Computed values

formula & space group & system & expt. & functional & remark & result \\
\hline
Al4 C6 Hf2 Zr1 & R3m & Pb at the Al position (site 3 of 4), site fraction 1/16 & - & DFT-HSE06 & - & density of states within about 0.4 eV of the Fermi level 0.070 states/eV per atom \\
Ni2Cu7 & P-62m & neutral Cu-on-Ni antisite, 27-atom cell & - & DFT-r2SCAN & - & density of states within about 0.4 eV of the Fermi level 0.541 states/eV per atom \\
Mg4Zn3 & R-3 & - & - & DFT-PBEsol & - & density of states within about 0.4 eV of the Fermi level 0.315 states/eV per atom \\
Hf2 S1 & P6₃/mmc & Mo at the Hf position, site fraction 1/16 & - & rMS-RPBEl & - & density of states within about 0.4 eV of the Fermi level 0.543 states/eV per atom \\
As3 Ge1 La2 Pd4 & C222 & Si at the As position (5-fold site), site fraction 1/9 & - & DFT-r2SCAN & - & density of states within about 0.4 eV of the Fermi level 0.414 states/eV per atom \\
Ba3ZrTa2O9 & P4/mmm & S substituting for O (site 2 of 4), 1 in 18 & - & MS-PBEl & - & density of states within about 0.4 eV of the Fermi level 0.187 states/eV per atom \\
Os2 Th1 & Fd3̄m & Fe at the Os position, site fraction 1/16 & - & DFT-PBEsol & - & density of states within about 0.4 eV of the Fermi level 0.995 states/eV per atom; spin polarisation near the Fermi level -3.52 %; net spin moment of the cell 1.671 μB; largest spin moment on one atom 1.965 μB \\
Cu1 Ni3 O1 & Pm3̄m & neutral Ni on the Cu site, cell size N_atoms = 40 & - & AM05 & - & density of states within about 0.4 eV of the Fermi level 1.201 states/eV per atom; spin polarisation near the Fermi level -13.76 %; largest spin moment on one atom 0.614 μB \\
Ta1 Ti2 Zn6 & P6/mmm & Au at the Zn position, site fraction 1/18 & - & DFT-PBEsol & - & density of states within about 0.4 eV of the Fermi level 0.688 states/eV per atom \\
Ta2 Zr1 & Fd3̄m & neutral Zr on the Ta site, cell size N_atoms = 24 & - & DFT-PBEsol & - & density of states within about 0.4 eV of the Fermi level 1.685 states/eV per atom \\
Ga1 Sn2 Ti6 & P31m & neutral H interstitial, cell size N_atoms = 27 & - & DFT-HSE06 & - & density of states within about 0.4 eV of the Fermi level 0.529 states/eV per atom \\
chalcopyrite (CuFeS₂) & - & - & - & DFT-PBEsol & not the ground state; doubtful & density of states within about 0.4 eV of the Fermi level 0.794 states/eV per atom \\
Sn5Ge9 & Imm2 & Sb substituting for Sn (site 3 of 5), 1 in 10 & - & rev-vdW-DF2 & - & density of states within about 0.4 eV of the Fermi level 0.180 states/eV per atom \\
Ge3 Hf5 & P6₃/mcm & Ni at the Ge position, site fraction 1/12 & - & DFT-PBEsol & - & density of states within about 0.4 eV of the Fermi level 0.558 states/eV per atom \\
γ′-Ni₃Al & Pm3̄m & - & ordered moment = 0.075 μB (cubic Cu3Au type (L1_2), for Ni, magnetisation) & HISS & - & density of states within about 0.4 eV of the Fermi level 0.213 states/eV per atom; spin polarisation near the Fermi level 10.96 %; largest spin moment on one atom 0.542 μB \\
Ca2 Pd1 Pt3 Zn4 & P4̄m2 & Li at the Zn position (site 2 of 3), site fraction 1/16 & - & r2SCAN+D3(BJ) & - & density of states within about 0.4 eV of the Fermi level 0.291 states/eV per atom \\